Calculated properties

crystal; symmetry; system; method; remark; result; experimental value
HfN3TiZr; I4mm; biaxial ε∥ = +2.25%, (100) plane; DFT (PBEsol); -; "lattice constant c 13.62 Å; density 8.825 g/cm³; mean distance to the nearest neighbour 2.196 Å; shortest distance from Hf to its first shell of neighbours 2.143 Å; longest distance from Hf to its first shell of neighbours 2.338 Å; strain normal to the (100) plane -1.475 %"; -
BiKLi6O6; R-3m; ε_[1-100] = +1%, uniaxial; DFT (PBE); -; theoretical band gap 1.5 eV; -
CCa2Sb2Y2; P-6m2; -; DFT (PBEsol); doubtful; density of states within about 0.2 eV of the Fermi level 0.096 states/eV per atom; -
MoO6W; P2_1; -; PET-MAD-S 1.6 (machine-learned potential); "doubtful: this method may have relaxed the cell to another structure than the given one; without LO-TO splitting"; highest zone-center phonon 989 cm⁻¹; -
Co2Fe3MnPt2; Pmmm; -; r²SCAN+rVV10; -; magnetic moment 2.2 μB per atom; -
Cd2S3SeZn2; P3m1; ε_[1-100] = +1.2%, uniaxial; DFT (PBEsol); -; "hole mass (harmonic mean over directions) 0.344 m_e; energy relative to the unstrained cell 0.522 meV/atom; uniaxial stress, positive in tension 0.719 GPa"; -
C3Si2Sn; Cm; biaxial ε∥ = -0.75%, (001) plane; DFT (PBE); -; electron effective mass 0.32 electron masses; -
Eu2Ga3Ir; P6_3/mmc; -; PBE+U; -; volume 21 Å³ per atom; volume 20.23 Å³/atom (293 K, diffraction)